First-principles data

Task: estimate the PBEsol+D3(BJ) result for ordered Mg<sub>0.5</sub>Zn<sub>0.5</sub>Te (P-4m2, tetragonal) (under uniaxial strain of +1.2% in the [001] direction).
Answer: cell volume per atom 29 A^3/atom

Task: estimate the HSE06 result for Br<sub>2</sub>O<sub>2</sub>Sr<sub>2</sub>Zn (C2/m, monoclinic).
Answer: calculated lowest direct band-gap energy E<sub>dir</sub> 5.162 eV

Q: What does r²SCAN give for CaCd<sub>2</sub>LaSi<sub>2</sub> (Imm2, orthorhombic)?
A: The electronic density of states near the Fermi level (within about 0.4 eV) is 0.479 states/eV per atom and the highest zone-center phonon frequency of the computed cell is 312.1 cm⁻¹.

Task: estimate the LDA result for As<sub>3</sub>B<sub>4</sub>Ga<sub>2</sub>Sb<sub>3</sub> (P3m1, trigonal).
Answer: cell volume per atom 18 A^3/atom

Q: What does r²SCAN give for ε-InSe?
A: The calculated band gap is 0.9 eV.
Experiment gives it a band gap of 1.31 eV (4 K, near-band-edge photoluminescence peak).

Task: estimate the r2SCAN+SOC result for TiGe3Te8 (P2) (remark: doubtful: it includes the strain energy of another functional's geometry).
Answer: E<sub>form</sub> -0.1 eV per atom

Task: estimate the HSE06 result for Cu<sub>2</sub>S<sub>2</sub>Se<sub>2</sub>SiZn (C2, monoclinic).
Answer: calculated lowest direct band-gap energy E<sub>dir</sub> 2.048 eV

Q: What does r²SCAN give for AlW<sub>2</sub> (I4/mcm, tetragonal)?
A: The cell volume per atom is 15 A^3/atom.

Q: What does PBEsol give for ScPdGaAl4 (P4/mmm) (remark: without LO-TO splitting)?
A: The top zone-centre optical mode is 346 cm⁻¹.

Q: What does PET-OMat-S (machine-learned potential) give for Ni<sub>3</sub>Pb (Pm-3m, cubic) (remark: without LO-TO splitting)?
A: The top zone-centre optical mode is 220 cm⁻¹.

Task: estimate the r²SCAN result for CdCrF<sub>6</sub> (R-3, rhombohedral) (constrained to the ZnCrF<sub>6</sub> lattice).
Answer: maximum site-projected spin moment 1.715 Bohr magnetons

Task: estimate the EV93 result for θ-MnN.
Answer: electronic density of states near the Fermi level (within about 0.4 eV) 0.359 states/eV per atom and maximum site-projected spin moment 3.373 Bohr magnetons
When MnN (θ, tetragonally distorted rocksalt, I4/mmm) is measured, the ordered moment is 3.3 μB (for Mn, 298 K, neutron powder diffraction).

Q: What does HSE06 give for AgNbNiTa (P4mm, tetragonal)?
A: The calculated band gap is 0.0 eV.

Task: estimate the MACE-MPA-0 (machine-learned potential) result for NaScTe2 (P63/mmc).
Answer: E<sub>form</sub> -1.2 eV per atom

Task: estimate the HSE06 result for Nb11Os (Immm).
Answer: electronic density of states near the Fermi level (within about 0.4 eV) 0.894 states/eV per atom

Task: estimate the SevenNet-0 (machine-learned potential) result for Ca<sub>2</sub>F<sub>8</sub>Sn (C2/m, monoclinic) (constrained to the Sr<sub>2</sub>SnF<sub>8</sub> lattice).
Answer: min. optical phonon freq. at Γ (imag. as negative) 78.79 cm⁻¹